First-principles data

cubic perovskite BaNbO3 [Pm-3m]
functional: vdW-DF-C09
V/N: 14 Å^3/atom
measured: volume = 13.18 Å³/atom (diffraction)

BaSb₃ [#14], biaxially strained by -1.2% in the (001) plane
functional: PBEsol
V/N: 34 Å^3/atom

InMnTa₂ [#123]
functional: vdW-DF2
V/N: 18 Å^3/atom

Ni₅PtSi₆ [#25]
functional: mBEEF
V/N: 12 Å^3/atom